formula	symmetry	case	method	result	expt.
α-zirconium	P63/mmc	(0001) plane strained biaxially by -1%	r2SCAN meta-GGA	300 K lattice-scattering resistivity in the basal plane 45.75 uOhm cm; phonon-limited electrical resistivity ρ_c at 300 K 37.45 uOhm cm; electron-phonon coupling strength λ 0.541; electron mean free path λ (300 K) 3.934 nm	unstrained Zr (hcp, P63/mmc): electron–phonon coupling constant = 0.41; unstrained Zr (α hcp, P63/mmc): resistivity = 40 μΩ cm; unstrained Zr (α, P63/mmc): resistivity = 41 μΩ cm (293 K)
cubic boron monoarsenide	-	+1.5% uniaxial strain parallel to [111]	GFN1-xTB (tight binding)	mean atomic volume 13.2 A^3/atom	unstrained BAs (F-43m): volume = 13.63 Å³/atom (diffraction)
orthorhombic GaSc2N3	Immm	-	vdW-DF-cx	electron band mass 0.37 m₀	-
fluorite-type barium dichloride	-	-	GW (G₀W₀@PBE)	computed E_g (direct) 8.039 eV	-
cubic aluminium arsenide	-	-	DFT (PBE)	mean atomic volume 23.6 A^3/atom	volume = 22.67 Å³/atom (diffraction)
cubic Al3GaAs4	P-43m	-	DFT (PBEsol)	lowest zone-center optical phonon frequency (negative if imaginary) 79.70 1/cm; average lattice thermal conductivity at 300 K 40.80 W/m·K; orientation-averaged phonon thermal conductivity at 300 K for isotopically pure material 41.21 W/m·K	-
hexagonal SnKAs	P63mc	-	PET-OMAD-S (machine-learned potential)	Hill shear modulus 15.34 GPa; VRH-averaged elastic modulus E 38.60 GPa; c11 50.52 GPa; c12 18.22 GPa; c13 16.73 GPa; c33 37.51 GPa	-
zinc-blende CdTe	F-43m	at 1 GPa	DFT (PBE)	mean atomic volume 35.0 A^3/atom	CdTe (F-43m) at ambient pressure: volume = 34.01 Å³/atom (diffraction)
Pt	Fm-3m	+4.5% uniaxial strain along [110], other dimensions held	MEAM (force field)	elastic strain energy 30.44 meV per atom; uniaxial stress σ (positive in tension) 13.19 GPa	-
Ca4S3O	Pm-3m	-	DFT (PBEsol)	ρ 2.750 g/cm³; average nearest-neighbor distance ⟨d_NN⟩ 2.740 angstrom; a 5.480 angstrom; mean nearest-neighbour (NN) distance of oxygen for a coordination number of 6 2.740 angstrom; mean nearest-neighbour (NN) distance of sulfur for a coordination number of 6 2.740 angstrom	-
zinc-blende InP	F-43m	+1.5% biaxial strain in the (001) plane	PET-OMat-S+D3(BJ) (machine-learned potential)	elastic strain energy 2.759 meV per atom; average in-plane stress (σ_xx + σ_yy)/2 (tensile > 0) 1.154 GPa	-
cubic CuPt7	Fm-3m	-	DFT (PBEsol)	resistivity ρ at 300 K 8.4 uOhm cm	-